DFT results

Task: estimate the DFT-PBE result for Cd2AsCl [P3m1] (under an applied pressure of 4.5 GPa).
Answer: average volume per atom 25.6 Å³/atom

In experiments on H4MnO2Cl2 (C2/m), the volume is 13.22 Å³/atom (diffraction).
Q: What does DFT-PBEsol give for H4MnO2Cl2 [C2/m] (remark: not the ground state)?
A: The average volume per atom is 12.8 Å³/atom.

Q: What does PBE+U give for Ca2GdIn2P4 [Pnnm]?
A: The average volume per atom is 24.1 Å³/atom.

Task: estimate the rev-vdW-DF2 result for W2SnMoSe4Te4 [Cm].
Answer: average volume per atom 24.7 Å³/atom